Calculated properties

* tetragonal PbWSe4 in #88: DFT (PBE) (remark: doubtful: it includes the strain energy of another functional's geometry) formation enthalpy -0.22 eV/atom
* In3GaO6 in R3: DFT (PBEsol) calculated bandgap 1.07 eV
* tetragonal Nb2SiC in #123, ε_biax = -2% in the (001) plane: PBE+SOC density of states N(E) averaged over approximately E_F ± 0.2 eV 0.510 states/eV per atom, ⟨v_F⟩ 5.809 10⁵ m/s
* monoclinic ordered Sn0.25Ge0.375Si0.375 in #6: PET-OMat-S (machine-learned potential) elastic-constant Debye temperature T_D 324.2 K
* cubic MnZn3 in #221: DFT (LDA) mass per unit volume 8.540 g/cc, nearest-neighbor distance averaged over all atoms 2.584 angstrom, lattice parameter along the a axis 3.655 angstrom, mean bond length between the Zn site and its 12 nearest neighbours 2.584 angstrom; vs measured: a = 3.85 Å (L1_2, alpha, stable below 320 C)
* orthorhombic ordered W0.5Mo0.5 in #67, pressurized to 3 GPa: DFT (PBEsol) lattice parameter along the a axis 3.131 angstrom, b-axis length 4.433 angstrom, c 8.871 angstrom, mass per unit volume 15.09 g/cc, nearest-neighbor distance averaged over all atoms 2.708 angstrom, shortest W–X distance (X in the first shell) 2.714 angstrom
* monoclinic NaAgO4 in #10: PBE+D3(BJ) (remark: doubtful: the average over energy may be far from the value at the Fermi level itself, and can even change the other way) density of states N(E) averaged over approximately E_F ± 0.2 eV 0.665 states/eV per atom
* rhombohedral NaAu4Bi2 in #166: DFT (PBEsol) (remark: doubtful) c 24.32 angstrom
* tetragonal ordered Hf0.25Ti0.25Zr0.5O2 in #121, uniaxial [001] strain of +1.5%: PET-OMat-S (machine-learned potential) volume 11.3 Å3/atom
* monoclinic Ga2Al2SiO8 in #8: MACE-MPA-0+D3(BJ) (machine-learned potential) volume 10.1 Å3/atom
* rhombohedral MgGeN2 (magnesium germanium nitride) in #160, ε_biax = +0.75% in the (0001) plane: PBE0@PBE calculated lowest direct bandgap 2.043 eV; vs measured: MgGeN2 (Pna21): band gap = 4.28 eV (film, optical transmittance)
* V4CN3 in Pmmm: DFT (LDA) density of states N(E) averaged over approximately E_F ± 0.2 eV 0.736 states/eV per atom
* monoclinic SnGeSiSe6 in #3, ε_biax = +1.6% in the (100) plane: MACE-MPA-0 (machine-learned potential) strain energy per atom 2.296 meV atom⁻¹, average in-plane normal stress (+ tensile, − compressive) 0.585 GPa
* rock-salt strontium selenide in #225, pressurized to 2 GPa: DFT (PBE) calculated bandgap 2.16 eV; vs measured: SrSe (NaCl structure, Fm-3m) at ambient pressure: band gap = 3.81 eV (2 K, indirect, X-Gamma)
* triclinic Li4GeO4 (lithium orthogermanate) in #2: DFT (PBE) calculated lowest direct bandgap 4.286 eV
* orthorhombic Ag3Pd3Sn2 in #25, lattice parameters set to Ag3Cu3Sn2 values: DFT (PBE) density of states N(E) averaged over approximately E_F ± 0.2 eV 0.387 states/eV per atom